Calculated properties

compound & space group & system & functional & remark & result & experiment \\
\hline
NiAuSn$_4$ & #123 & - & DFT (PBEsol) & - & wavenumber of the lowest-lying optical phonon at the Brillouin zone centre (negative if imaginary) 59.75 1/cm; ρ$_{ph}$(300 K) in the ab plane 13.43 uOhm cm; 300 K lattice-scattering resistivity along c 14.03 uOhm cm; EPC constant λ 0.482; electronic mean free path ℓ at 300 K 8.483 nm & - \\
Mg$_3$BN$_3$ & #123 & - & HISS & - & computed min. direct gap 2.302 eV & - \\
GeF$_4$ & #217 & at 1 GPa & rVV10 & - & V/N 14 Å3/atom & GeF4 (I-43m) at ambient pressure: volume 16.50 Å³/atom (diffraction) \\
Sc$_2$InAlN$_4$ & #6 & -2% uniaxial strain along [010] & DSH & - & computed VBM–CBM gap 3.5 eV & - \\
Ba4LiZn3Ge4 & I-42m & - & DFT (PBEsol) & without LO-TO splitting & highest phonon wavenumber at q = 0 (without LO–TO splitting) 356 1/cm & - \\
ScCdNi$_4$ & #216 & +1% uniaxial strain along [001] & DFT (r2SCAN) & - & computed VBM–CBM gap 0.0 eV & - \\
YAu2Tl & Fm-3m & - & SCAN & - & computed VBM–CBM gap 0.0 eV & - \\
TiCoSb & #129 & - & DFT (PBEsol) & - & V/N 16 Å3/atom & - \\
CdTiO$_3$ & #161 & on the lattice of MgTiO3 & optB88-vdW & - & computed VBM–CBM gap 2.4 eV & unstrained CdTiO3 (Pnma): band gap 2.8 eV (powder, diffuse reflectance) \\
AgCN & #160 & - & PBEsol+D3(BJ) & doubtful: it relaxed to a cell whose proportions differ from the given one's by over 8% & V/N 16 Å3/atom & - \\
Si3C & Imm2 & -1.5% biaxial strain in the (001) plane & DFT (r2SCAN) & without LO-TO splitting & highest phonon wavenumber at q = 0 (without LO–TO splitting) 689 1/cm & - \\
TiTaAlC & #187 & - & hybrid DFT (HSE06) & - & electronic density of states near the Fermi level (within about 0.2 eV) 0.258 states/eV per atom & - \\